Simulation summary

DFT-HSE06 run on MgCdO₂ (R3̄m) finished: calculated E_gap = 2.93 eV
DFT-HSE06 run on BiSiTe₃ (R3̄) finished: calculated E_gap = 1.29 eV [experimental value: band gap 0.25 eV (infrared absorption edge)]